First-principles data

When EuRhGa3 (Cmcm) is calculated with r2SCAN meta-GGA, the magnetic moment is 0.00 μB/atom. When CuZn2BS4 (I-42m) is calculated with HSEsol, the calculated band gap is 3.29 eV. When Cs2AgCuF6 (Fm-3m) is calculated with r²SCAN+rVV10, the density is 5.74 g/cm³, the energy above competing phases is -29 meV/atom and the cohesive energy is 3.71 eV/atom. We ran r2SCAN meta-GGA on Ca2Co3Ge5 (C2/c) and found that its volume is 16.3 Å³/atom. When RbCa2InI6 (P2_1/m) is calculated with r²SCAN+rVV10, the formation energy is -1.56 eV/atom. When Rb2CdTcBr6 (Fm-3m) is calculated with r2SCAN meta-GGA, the formation energy is -1.18 eV/atom. When RbTaNiAs2 (I-4m2) is calculated with r2SCAN meta-GGA, the formation energy is -0.57 eV/atom. We ran DFT (PBE) on AgVO3 (Pbcm) and found that its formation energy is -1.68 eV/atom. We ran DFT (PBE) on CsTaN2 (Pnma) and found that its volume is 21.9 Å³/atom. When ScIBr2 (C2/m) is calculated with rev-vdW-DF2, the volume is 33.0 Å³/atom. When Cu2BeBr4 (I-42m) is calculated with r2SCAN meta-GGA, the formation energy is -0.69 eV/atom. When EuIrAl4Si2 (P4/mmm) is calculated with r2SCAN meta-GGA, the volume is 18.1 Å³/atom. In experiments on EuIrAl4Si2 (P4/mmm), the volume is 18.18 Å³/atom (295 K, diffraction). We ran DFT (PBE) on U2Si (C2/m) and found that its volume is 19.4 Å³/atom. We ran r2SCAN meta-GGA on Li2AuBi (F-43m) and found that its shear modulus is 14 GPa and its Young's modulus is 39 GPa. We ran HSE06 hybrid DFT on RbSb4O6I (P6/mmm) and found that its magnetic moment is 0.00 μB/atom. When LuMn2O5 (Pbam) is calculated with r²SCAN+U, the largest atomic moment is 3.27 μB, the magnetisation is 0.00 T and the lead of parallel spins over the best other order is -8 meV per magnetic atom. When HfNCl (R-3m) is calculated with DFT (PBE), the magnetic moment is 0.00 μB/atom. When V6O13 (Cm) is calculated with r2SCAN meta-GGA, the largest atomic moment is 0.96 μB and the lead of parallel spins over the best other order is 31 meV per magnetic atom. We ran r2SCAN meta-GGA on Na2Fe2SeS3 (P2_1) and found that its calculated band gap is 1.22 eV. When Na2AuBi (Cmcm) is calculated with r²SCAN+rVV10, the magnetic moment is 0.00 μB/atom. When YFe4B4 (P4_2/n) (double counting: fixed, kelvin: 600) is calculated with PBEsol+DMFT at 600 K with a fixed double counting, paramagnetic, the paramagnet's gap by DMFT is 0.0 eV, the mass enhancement by DMFT is 1.6, the electronic heat capacity coefficient γ by DMFT, per formula unit is 53.2 mJ/(mol K²), the paramagnet's largest lasting local moment along one axis by DMFT is 0.5 μB and the largest instantaneous local moment along one axis by DMFT is 1.80 μB. When TlCrS2 (R-3m) is calculated with DFT (PBE), the formation energy is -0.57 eV/atom. When LiRhAs (Pnma) is calculated with r2SCAN meta-GGA, the density is 6.63 g/cm³, the cohesive energy is 4.01 eV/atom and the states at Fermi level is 0.44 per eV per atom. When Sr2MnSbO6 (I4/mmm) is calculated with r2SCAN meta-GGA, the magnetic moment is 0.40 μB/atom. We ran PBEsol+U+V (U and V by linear response) on CrMoO3 (R-3) (element: Mo) and found that its largest moment of an atom by PBEsol+U+V is 2.49 μB. When CNSF3 (Cmc2_1) is calculated with r²SCAN+D4, the lattice energy is 46.8 kJ/mol. We ran r2SCAN meta-GGA on PaP2 (C2/m) and found that its formation energy is -0.92 eV/atom. We ran r2SCAN meta-GGA on a (10-11)-oriented PdB surface (P6_3/mmc) and found that its work function is 5.26 eV. We ran r²SCAN+rVV10 on SrRu2As2 (I4/mmm) and found that its magnetic moment is 0.00 μB/atom. We ran r2SCAN meta-GGA on CsCdAs (P-6m2) and found that its volume is 35.2 Å³/atom. We ran r2SCAN meta-GGA on BaAc2O4 (P6_3/mmc) and found that its density is 8.02 g/cm³, its energy above competing phases is 33 meV/atom and its cohesive energy is 6.25 eV/atom. We ran r2SCAN meta-GGA on CoReO4 (Cmmm) and found that its volume is 10.4 Å³/atom.